Calculated properties

[DFT (r2SCAN)] Pd5Sn (space group C2/m) (remark: without LO-TO splitting): ω_max(Γ) = 212 cm^-1
[PET-MAD-S 1.6 (machine-learned potential)] cubic cuprous iodide (space group F-43m, cubic), cell parameters taken from CuAt (remark: without LO-TO splitting): ω_max(Γ) = 99 cm^-1 [measured: unstrained CuI (zinc blende (gamma), F-43m): highest zone-centre phonon = 133.3 cm⁻¹ (single crystal, 10 K, first-order Raman scattering)]
[HISS] hexagonal Na2K4PSb (space group P-6m2, hexagonal) (remark: without LO-TO splitting): ω_max(Γ) = 178 cm^-1
[r²SCAN+D3(BJ)] triclinic AsOF (space group P-1, triclinic) (remark: without LO-TO splitting): ω_max(Γ) = 711 cm^-1
[SOGGA] Ca2AuBi (space group Fm-3m), -1.5% biaxial strain in the (001) plane (remark: without LO-TO splitting): ω_max(Γ) = 187 cm^-1
[DFT-PBEsol] NbP (space group Pnma) (remark: without LO-TO splitting): ω_max(Γ) = 391 cm^-1 [measured: NbP (I41md): highest zone-centre phonon = 391 cm⁻¹ (single crystal, Raman at room temperature)]
[DFT-PBEsol] CuGa3As2Se2 (space group P-4m2), at 4.5 GPa (remark: without LO-TO splitting): ω_max(Γ) = 289 cm^-1
[DFT-PBEsol] hexagonal Lu2In intermetallic (space group P63/mmc, hexagonal), cell parameters taken from Y2In (remark: without LO-TO splitting): ω_max(Γ) = 126 cm^-1
[PET-OMat-S (machine-learned potential)] tetragonal ZrSc7Sn4 intermetallic (space group I-42m, tetragonal) (remark: without LO-TO splitting): ω_max(Γ) = 256 cm^-1
[DFT-PBEsol] monoclinic AgMgSe2O6 (space group C2/m, monoclinic), -1.2% [100] uniaxial strain (remark: without LO-TO splitting): ω_max(Γ) = 894 cm^-1
[DFT-PBEsol] TlAgTe (space group P-6m2) (remark: without LO-TO splitting): ω_max(Γ) = 156 cm^-1
[DFT-PBEsol] orthorhombic magnesium tantalum nitride (Mg3TaN3) (space group Cmcm, orthorhombic) (remark: without LO-TO splitting): ω_max(Γ) = 847 cm^-1